hexagonal BaBiLi (P-62m, hexagonal), +2% [0001] uniaxial strain
functional: SevenNet-0 (machine-learned potential)
volume: 35 Å³ per atom

trigonal Te (P3121, trigonal), +1% (0001) biaxial strain
functional: r²SCAN
remark: without LO-TO splitting
highest zone-center phonon frequency: 145 cm⁻¹
expt.: unstrained Te (P3221): highest zone-centre phonon 141 cm⁻¹ (Raman at room temperature)

trigonal Co3Cu3Ni4 (P3m1, trigonal), (0001)-plane biaxial strain: +2%, cell clamped out of plane
functional: GGA-PBEsol
net magnetic moment: 0.7 μB per atom

tetragonal Fe2MnNi3 (P4/mmm, tetragonal)
functional: MEAM (force field)
remark: without LO-TO splitting
highest zone-center phonon frequency: 267 cm⁻¹

Ga2SiTe (P3m1), +2% biaxial strain in the (0001) plane, other dimensions held
functional: PBE+D3(BJ)
calculated band gap: 0.0 eV

Hf3ZrMo8 (R3m), +1.6% biaxial strain in the (0001) plane, other dimensions held
functional: GGA-PBEsol
density of states within about 0.4 eV of the Fermi level: 0.608 states/eV per atom
energy relative to the unstrained cell: 12.64 meV/atom
mean in-plane stress, positive in tension: 6.961 GPa

cubic Mn3NNi (Pm-3m, cubic)
functional: PET-OMat-S (machine-learned potential)
volume: 11 Å³ per atom
expt.: volume 11.74 Å³/atom (diffraction)

orthorhombic Pt3Si2Zn3 (Pmmm, orthorhombic), pressurized to 8 GPa
functional: GGA-PBE
volume: 14 Å³ per atom

tetragonal Ruddlesden-Popper Hf2O7Sr3 (I4/mmm, tetragonal), -2% [110] uniaxial strain
functional: GGA-PBE
calculated band gap: 3.8 eV

Ga4B3P7 (Cm)
functional: PBEsol+D3(BJ)
remark: doubtful: it includes the strain energy of another functional's geometry
formation energy: -0.2 eV per atom

orthorhombic HfO6Pb2Ti (Pmm2, orthorhombic)
functional: GGA-PBE
remark: doubtful
hole mass (harmonic mean over directions): 0.557 m_e

rhombohedral AlGaO3 (R3, rhombohedral)
functional: GGA-PBE
formation energy: -2.3 eV per atom

orthorhombic ordered Cd0.8Hg0.2Te (Imm2, orthorhombic), +1% [100] uniaxial strain
functional: DFT-LDA
volume: 33 Å³ per atom

RuCo3Si4 (R3), -0.75% biaxial strain in the (0001) plane
functional: GGA-PBE
strain normal to the (0001) plane: 0.599 %

tetragonal Fe7Pd6Pt (P4/mmm, tetragonal), -0.75% (001) biaxial strain
functional: EAM (force field)
energy relative to the unstrained cell: 0.646 meV/atom
mean in-plane stress, positive in tension: -1.045 GPa

chalcopyrite P2SiZn
functional: GLLB-SC
calculated band gap: 2.2 eV
expt.: band gap 2.1 eV (chalcopyrite)

monoclinic O6Si2SnZn (C2/c, monoclinic), (100)-plane biaxial strain: +2.25%, cell clamped out of plane
functional: rSCAN
mean electron effective mass: 1.13 electron masses

trigonal B2NP (P3m1, trigonal), uniaxial strain ∥ [0001]: +3%, transverse dimensions constant
functional: GFN1-xTB (tight binding)
remark: without LO-TO splitting
highest zone-center phonon frequency: 899 cm⁻¹

tetragonal CdCl6HgK2 (P4/mmm, tetragonal)
functional: GGA-PBEsol
volume: 28 Å³ per atom

zinc-blende Sn0.5Ge0.5, -1% [111] uniaxial strain
functional: GFN1-xTB (tight binding)
energy relative to the unstrained cell: 0.578 meV/atom
uniaxial stress, positive in tension: -0.686 GPa

monoclinic NiPt3Si4 (Pm, monoclinic)
functional: GGA-PBE
volume: 15 Å³ per atom

orthorhombic Ge2Si2W3Zr (Pmm2, orthorhombic), at the lattice parameters of ZrTi3Si2Ge2
functional: GGA-PBEsol
calculated band gap: 0.0 eV

orthorhombic NbO4V (Cmmm, orthorhombic)
functional: GGA-PBE
net magnetic moment: 0.3 μB per atom

CoIn2MnO6 (P21/c)
functional: PBE+U
calculated gap between filled and empty bands at the mesh's k-points, which can be wider than the band gap (0 if under 0.1 eV): 1.09 eV